Task: estimate the HSE06+BSE result for C7H7FO4 (P-1).
Answer: exciton binding energy (lowest direct state) 1.642 eV and lowest bright exciton energy 2.275 eV

Task: estimate the rev-vdW-DF2 result for HfWSnS6 (Cm, #8).
Answer: calculated band gap Eg 0.0 eV

Q: What does MGGAC give for Mn2FeSi (I4/mmm, #139)?
A: The net spin moment is 1.6 μ_B/atom.

Q: What does PBEsol give for Co2Ag2Ir3 (Cm, #8) (+0.8% (001) biaxial strain)?
A: The unit-cell edge length a is 9.257 angstrom, the b-axis lattice constant is 2.714 angstrom, the lattice parameter c is 7.736 angstrom, the ρ_calc is 15.56 g/cm³, the avg. NN distance rNN is 2.547 angstrom and the minimum first-shell coordination distance d_min of Ir is 2.503 angstrom.

Task: estimate the r2SCAN result for Ti3Co2Cu2Al (Pmm2, #25).
Answer: DOS within ~0.2 eV of EF 0.754 states/eV per atom, spin polarisation near the Fermi level -4.94 % and maximum spin magnetic moment on a single atom 1.407 μ_B

Q: What does r²SCAN-L give for MnGeCl4 (C2/m)?
A: The maximum spin magnetic moment on a single atom is 4.509 μ_B.

Q: What does LDA give for Ta4RuCo4Ni (P4/mmm, #123) (remark: doubtful)?
A: The net spin moment is 0.1 μ_B/atom.

Q: What does r2SCAN give for Y2TaNbO8 (P-1, #2)?
A: The hole conductivity effective mass (directional harmonic mean) is 1.822 m_0.

Q: What does PBEsol give for Co6TaSi4 (P-6m2, #187)?
A: The average volume per atom is 11 Å^3/atom.

Q: What does HSE06 give for ScGa2Al2 (I4/mmm)?
A: The calculated band gap Eg is 0.0 eV.

Q: What does PBEsol give for FeNi4Ga3 (P4/mmm, #123)?
A: The net spin moment is 0.4 μ_B/atom.

Task: estimate the PBEsol+U result for CaNiF6 (R-3, #148).
Answer: bulk elastic modulus 54 GPa

Task: estimate the PBEsol result for monoclinic ZnWO4 (at 20 GPa).
Answer: CBM effective mass 1.35 m_0

Q: What does HSE06+D3 give for C6H10Br2N2Pt (P2_1/c, #14)?
A: The calculated minimum direct band gap is 3.997 eV and the hole conductivity effective mass (directional harmonic mean) is 4.195 m_0.

Q: What does MS-B86bl give for Mo2InGaO8 (Imm2, #44) (strained +4.5% in shear between [001] and [010])?
A: The DOS within ~0.4 eV of EF is 0.252 states/eV per atom, the spin polarisation near the Fermi level is 71.36 % and the maximum spin magnetic moment on a single atom is 1.214 μ_B.

Q: What does rev-vdW-DF2 give for Sn4TiSe8Te2 (P3m1, #156)?
A: The DOS within ~0.4 eV of EF is 0.389 states/eV per atom.

Q: What does LDA give for V3S2Te4 (P3m1, #156)?
A: The calculated band gap Eg is 0.0 eV.

Q: What does PET-MAD-S 1.6 (machine-learned potential) give for TaSi6C3Ge4 (R3m, #160)?
A: The arithmetic mean of the Voigt and Reuss shear moduli is 56.45 GPa, the Hill-averaged Young's modulus is 145.4 GPa, the C11 is 177.9 GPa, the C12 is 61.82 GPa, the C13 is 76.83 GPa and the C33 is 262.9 GPa.

Q: What does vdW-DF-cx give for NbNi5 (C2/m, #12)?
A: The calculated band gap Eg is 0.0 eV.

Q: What does PBEsol give for Au3Sb (Pm-3m, #221)?
A: The DOS within ~0.2 eV of EF is 0.308 states/eV per atom and the avg. Fermi velocity vF is 10.05 10⁵ m/s.

Q: What does HSE12s give for Ag7Ga (Pmmm)?
A: The DOS within ~0.2 eV of EF is 0.241 states/eV per atom.

Task: estimate the r2SCAN result for Zr3GeO8 (I-42m) (-1.6% uniaxial strain along [001]).
Answer: average volume per atom 11 Å^3/atom
In experiments on unstrained Zr3GeO8 (I-42m), the volume is 10.91 Å³/atom (diffraction).

Q: What does PBEsol give for IrPdGe2Si2 (R-3m, #166)?
A: The DOS within ~0.2 eV of EF is 0.252 states/eV per atom.

Q: What does PET-OMat-S (machine-learned potential) give for Ir3Ni2Cu (P3m1, #156)?
A: The E_f is 0.1 eV/atom.